crystal	space group	case	theory	result	expt.
Pb5C3Ge2	P3m1, No. 156	3 GPa	r²SCAN	lattice constant a 3.693 Å; unit-cell parameter c 18.91 Å; density 9.046 g/cm³; average nearest-neighbor distance 2.427 Å; min. C–1NN distance 2.265 Å; longest C–X distance (X = first-shell neighbor) 2.280 Å	-
SbGaS2Te	Imm2, No. 44	-	r²SCAN	lattice constant a 7.264 Å; unit-cell parameter b 8.893 Å; unit-cell parameter c 9.603 Å; density 4.103 g/cm³; average nearest-neighbor distance 2.441 Å; min. Sb–1NN distance 2.551 Å	-
Au4C3	R-3m, No. 166	7.5 GPa	GGA-PBEsol	lattice constant a 3.134 Å; unit-cell parameter c 33.16 Å; density 14.55 g/cm³; average nearest-neighbor distance 2.072 Å; min. Au–1NN distance 2.024 Å; longest Au–X distance (X = first-shell neighbor) 2.241 Å	-
BaSc2ZrO6	I-42m	-	GGA-PBEsol	lattice constant a 5.593 Å; unit-cell parameter c 8.154 Å; density 5.397 g/cm³; average nearest-neighbor distance 2.140 Å	-
NbRh	Pmma	-	r²SCAN	lattice constant a 4.584 Å; unit-cell parameter b 2.812 Å; unit-cell parameter c 4.886 Å; density 10.32 g/cm³; average nearest-neighbor distance 2.743 Å	a = 4.51, b = 2.813, c = 4.808 Å (diffraction, on the paper's own axes)
RuGe2	Cmce, No. 64	-	r²SCAN	lattice constant a 11.82 Å; unit-cell parameter b 5.724 Å; unit-cell parameter c 5.731 Å; density 8.437 g/cm³; average nearest-neighbor distance 2.528 Å; min. Ge–1NN distance 2.468 Å	-
Sr2HfNbO6	P4/mmm, No. 123	3 GPa	r²SCAN	lattice constant a 4.054 Å; unit-cell parameter c 8.124 Å; density 6.747 g/cm³; average nearest-neighbor distance 2.187 Å; min. O–1NN distance 2.006 Å; longest O–X distance (X = first-shell neighbor) 2.057 Å	-
AlBNP	Amm2	-	r2SCAN+rVV10	lattice constant a 6.915 Å; unit-cell parameter b 3.146 Å; unit-cell parameter c 16.82 Å; density 2.254 g/cm³; average nearest-neighbor distance 1.765 Å	-
brookite TiO2	-	(001)-plane biaxial strain: -0.5%	GGA-PBEsol	lattice constant a 5.090 Å; unit-cell parameter b 9.127 Å; unit-cell parameter c 5.474 Å; density 4.172 g/cm³; average nearest-neighbor distance 1.872 Å; min. O–1NN distance 1.855 Å	TiO2 (Pbca): a = 5.138 Å (single crystal, 298 K, single-crystal X-ray diffraction, on the paper's own axes); unstrained TiO2 (brookite, Pbca): density = 4.14 g/cm³ (printed as specific gravity)
rammelsbergite (NiAs2)	Pnnm, No. 58	(001)-plane biaxial strain: +1.6%	GGA-PBEsol	lattice constant a 4.810 Å; unit-cell parameter b 5.852 Å; unit-cell parameter c 3.474 Å; density 7.083 g/cm³; average nearest-neighbor distance 2.360 Å; min. Ni–1NN distance 2.360 Å	NiAs2 (Pnnm): a = 4.758, b = 5.795, c = 3.545 Å (powder, on the paper's own axes); unstrained NiAs2 (rammelsbergite, Pnnm): density = 7.1 g/cm³ (specific gravity of natural mineral, ±0.1)
IrNiSi2	Pmn2_1, No. 31	(001)-plane biaxial strain: -1.5%	GGA-PBE	lattice constant a 3.424 Å; unit-cell parameter b 5.187 Å; unit-cell parameter c 6.010 Å; density 9.554 g/cm³; average nearest-neighbor distance 2.360 Å; min. Si–1NN distance 2.352 Å	-
SnH4	Cmcm, No. 63	-	GGA-PBEsol	lattice constant a 4.207 Å; unit-cell parameter b 10.80 Å; unit-cell parameter c 4.485 Å; density 4.001 g/cm³; average nearest-neighbor distance 1.115 Å	-
ZrTiN2	P4/mmm	-	GGA-PBEsol	lattice constant a 3.118 Å; unit-cell parameter c 4.405 Å; density 6.479 g/cm³; average nearest-neighbor distance 2.203 Å	-
MnCoPt4Al2	R-3m, No. 166	5 GPa	GGA-PBEsol	lattice constant a 4.255 Å; unit-cell parameter c 20.87 Å; density 14.44 g/cm³; average nearest-neighbor distance 2.583 Å; min. Mn–1NN distance 2.610 Å; longest Mn–X distance (X = first-shell neighbor) 2.611 Å	-
PtNi3Cu2Al4	P3m1, No. 156	-	GGA-PBEsol	lattice constant a 4.004 Å; unit-cell parameter c 9.810 Å; density 7.388 g/cm³; average nearest-neighbor distance 2.388 Å; min. Pt–1NN distance 2.525 Å; longest Pt–X distance (X = first-shell neighbor) 2.766 Å	-
CaCl2-type CaBr2	-	(100)-plane biaxial strain: -1.2%	GGA-PBEsol	lattice constant a 6.596 Å; unit-cell parameter b 6.768 Å; unit-cell parameter c 4.253 Å; density 3.497 g/cm³; average nearest-neighbor distance 2.861 Å; min. Ca–1NN distance 2.861 Å	CaBr2 (Pnnm): a = 6.584, b = 6.871, c = 4.342 Å (diffraction, on the paper's own axes); unstrained CaBr2 (rhombic, Pnnm): density = 3.38 g/cm³
Au4CuAgSn6	P3m1, No. 156	-	GGA-PBEsol	lattice constant a 4.298 Å; unit-cell parameter c 16.32 Å; density 10.63 g/cm³; average nearest-neighbor distance 2.744 Å; min. Au–1NN distance 2.577 Å; longest Au–X distance (X = first-shell neighbor) 2.856 Å	-
Sr3InNiO6	R-3c, No. 167	-	PBE+U	lattice constant a 9.749 Å; unit-cell parameter c 11.28 Å	-
HfWS5	I4mm	at 2 GPa	GGA-PBE	lattice constant a 6.503 Å; unit-cell parameter c 11.14 Å; density 3.686 g/cm³; average nearest-neighbor distance 2.273 Å; min. S–1NN distance 2.193 Å; longest S–X distance (X = first-shell neighbor) 2.418 Å	-
hcp Tm	P6_3/mmc, No. 194	(0001)-plane biaxial strain: +3%	DFT-LDA	lattice constant a 3.511 Å; unit-cell parameter c 5.558 Å; density 9.455 g/cm³; average nearest-neighbor distance 3.440 Å; min. Tm–1NN distance 3.440 Å; longest Tm–X distance (X = first-shell neighbor) 3.511 Å	unstrained Tm (hcp, P63/mmc): a = 3.537, c = 5.562 Å (293 K); unstrained Tm (hexagonal, P63/mmc): density = 9.33 g/cm³ (293 K)
zinc-blende ZnS	F-43m	-	GGA-PBE	lattice constant a 5.443 Å; density 4.014 g/cm³; average nearest-neighbor distance 2.357 Å	a = 5.41 Å (cubic, 300 K), density = 4.08 g/cm³ (zincblende, theoretical (fully dense))
Bi3SbTe6	R-3m, No. 166	-	PBE+D3(BJ)	lattice constant a 8.716 Å; unit-cell parameter c 30.17 Å; density 7.600 g/cm³; average nearest-neighbor distance 3.071 Å	-
Cr3AlB4	Pmmm, No. 47	+1.5% uniaxial deformation along [010]	GGA-PBEsol	lattice constant a 2.893 Å; unit-cell parameter b 2.962 Å; unit-cell parameter c 8.013 Å; density 5.470 g/cm³; average nearest-neighbor distance 1.951 Å; min. B–1NN distance 1.732 Å	Cr3AlB4 (Pmmm): a = 2.96, b = 2.98, c = 8.01 Å (diffraction, on the paper's own axes)
Ga5AlSb6	C222, No. 21	(001)-plane biaxial strain: -1.5%	GGA-PBE	lattice constant a 6.126 Å; unit-cell parameter b 18.37 Å; unit-cell parameter c 6.299 Å; density 5.181 g/cm³; average nearest-neighbor distance 2.676 Å; min. Al–1NN distance 2.682 Å	-